Calculated properties

[HSE06] Sr3Cr2O5 (Immm): calculated bandgap = 2.20 eV
[r²SCAN with the gap of HSE06, with independent particles] Hf2Zr2Os2PdPtSb4 (R3m): film extinction coefficient at 365 nm = 2.70, film n at 365 nm = 4.04
[r²SCAN] BaCu2S2 (I4/mmm): atomic volume = 19.1 Å^3/atom; vs lab value: BaCu2S2 (Pnma): volume 19.67 Å³/atom (diffraction)
[HSE06] CsPrMgCd2S5 (P3m1) (remark: 4f levels left out): calculated direct gap E_g^dir = 3.04 eV, calculated band gap in the presence of spin-orbit coupling = 2.96 eV
[HSEsol] Ag3HgPO4 (C2): calculated direct gap E_g^dir = 0.59 eV, density = 7.82 g cm⁻³, E_compound − E_competing phases = 23 meV/atom
[r²SCAN] SrCa3Al3Si5 (Pmm2): net magnetization = 0.00 μ_B/atom
[r²SCAN] Zn2CoMn9N12 (P3m1): E_form = -0.33 eV/atom
[r²SCAN] orthorhombic ruthenium diboride: net magnetization = 0.00 μ_B/atom